[Tersoff (force field)] wurtzite GaAs (P63mc): Voigt–Reuss–Hill shear modulus = 39.20 GPa, Young's modulus (Voigt–Reuss–Hill average) = 99.86 GPa, ΔE relative to the ZB phase = 0.00 meV per atom [expt.: GaAs (F-43m): shear modulus = 47 GPa (polycrystal, 298 K), Young's modulus = 118 GPa]
[PBE0@PBE] GaAl2F9 (P4/mmm, No. 123), -1.5% uniaxial strain parallel to [110]: calculated VBM–CBM gap = 8.31 eV
[revPBE] iron platinum (FePt) (R-3m, No. 166): density of electronic states g(E) within roughly 0.2 eV on either side of the Fermi level = 0.738 states/eV per atom, mean Fermi speed = 4.581 10⁵ m/s, spin polarization P close to the Fermi level = -49.42 %, largest on-site spin moment = 2.907 μB [expt.: FePt (chemically ordered): ordered moment = 2.8 μB (for Fe, neutron diffraction)]
[GFN1-xTB (tight binding)] CSi7 (Pm, No. 6), -3% uniaxial strain parallel to [100]: volume = 18.6 A^3/atom
[PET-OMat-S (machine-learned potential)] HfZr5N6 (P-6m2, No. 187): volume = 12.1 A^3/atom
[DFT-PBE] calcite-type chromium(III) borate: largest on-site spin moment = 3.098 μB
[PW91] rock-salt HfN (Fm-3m): volume = 11.7 A^3/atom [expt.: volume = 11.53 Å³/atom (diffraction)]
[DFT-PBEsol] barium iron tantalate (Ba2FeTaO6) (P4/mmm, No. 123), -1.5% uniaxial strain parallel to [110] (remark: not the ground state): volume = 13.0 A^3/atom
[DFT-PBE] TaNbP2 (Pmm2, No. 25), +0.8% uniaxial strain parallel to [010]: unit cell dimension a = 3.315 Å, unit cell dimension b = 3.363 Å, unit cell dimension c = 5.742 Å, calculated density = 8.713 g/cm³, average distance from each atom to its closest neighbor = 2.546 Å, minimum distance from Ta to its nearest neighbors = 2.545 Å
[PBE+D3(BJ)] W2Mo2SeTe7 (Pm), -2% biaxial strain in the (001) plane: unit cell dimension a = 6.150 Å, unit cell dimension b = 3.378 Å, unit cell dimension c = 13.80 Å, calculated density = 8.909 g/cm³, average distance from each atom to its closest neighbor = 2.683 Å, minimum distance from Mo to its nearest neighbors = 2.522 Å
[mBJ] Mg2Zn3O5 (Cm, No. 8): electron effective mass m* = 0.39 m_0
[DFT-PBEsol] potassium bromide (KBr) (Pm-3m, No. 221) (remark: doubtful): volume = 30.4 A^3/atom [expt.: KBr (Fm-3m): volume = 35.69 Å³/atom (diffraction)]
[PET-MAD-S 1.6 (machine-learned potential)] HfWO4 (P4/mmm, No. 123): bulk modulus B = 274 GPa
[DFT-PBEsol] lutetium monoselenide (LuSe) (P63/mmc, No. 194): calculated density = 9.717 g/cm³, average distance from each atom to its closest neighbor = 2.805 Å, unit cell dimension a = 3.741 Å, unit cell dimension c = 7.162 Å, shortest Lu–X distance (X any atom) = 2.805 Å
[MACE-MPA-0 (machine-learned potential)] CuGaW2O8 (P2, No. 3), under biaxial strain of -1.5% in the (001) plane: volume = 11.2 A^3/atom
[DFT-r2SCAN] FeSnAs2O8 (C2/m, No. 12): net spin moment = 0.34 μB/atom
[LAK] Pb3Si (P3m1, No. 156): E_form = 0.37 eV atom⁻¹
[PET-MAD-S 1.6+D3(BJ) (machine-learned potential)] wurtzite cadmium(II) sulfide (P63mc, No. 186), -2.4% (0001) biaxial strain, out-of-plane dimension fixed (remark: without LO-TO splitting): highest phonon wavenumber at q = 0 (without LO–TO splitting) = 326 cm-1 [expt.: CdS (F-43m): highest zone-centre phonon = 246 cm⁻¹ (film, 4.1 nm, 100 K, in situ resonant Raman)]
[SevenNet-l3i5 (machine-learned potential)] Li4In2PbSn (R-3m, No. 166): bulk modulus B = 30 GPa
[PET-OMAD-S (machine-learned potential)] disodium tellurite (Na2TeO3) (Pma2, No. 28), -0.75% uniaxial strain parallel to [100]: strain energy per atom = 0.253 meV per atom, uniaxial stress σ (positive in tension) = -0.699 GPa
[PBE+U] K2FeF5 (C2/m, No. 12): volume = 15.9 A^3/atom [expt.: volume = 15.10 Å³/atom (296 K, diffraction)]
[DFT-HSE06] AlBN2 (P3m1): calculated E_g^dir = 5.763 eV
[PET-MAD-S 1.6 (machine-learned potential)] Heusler LiAg2In: bulk modulus B = 63 GPa
[DFT (LDA)] rutile NiF2 (P42/mnm) (remark: doubtful; without LO-TO splitting): highest phonon wavenumber at q = 0 (without LO–TO splitting) = 462 cm-1